{"compound": "FeGa₃", "space_group": "P4₂/mnm", "experiment": "volume = 16.07 Å³/atom (diffraction)", "method": "PBEsol", "cell volume per atom [Å³ per atom]": 15}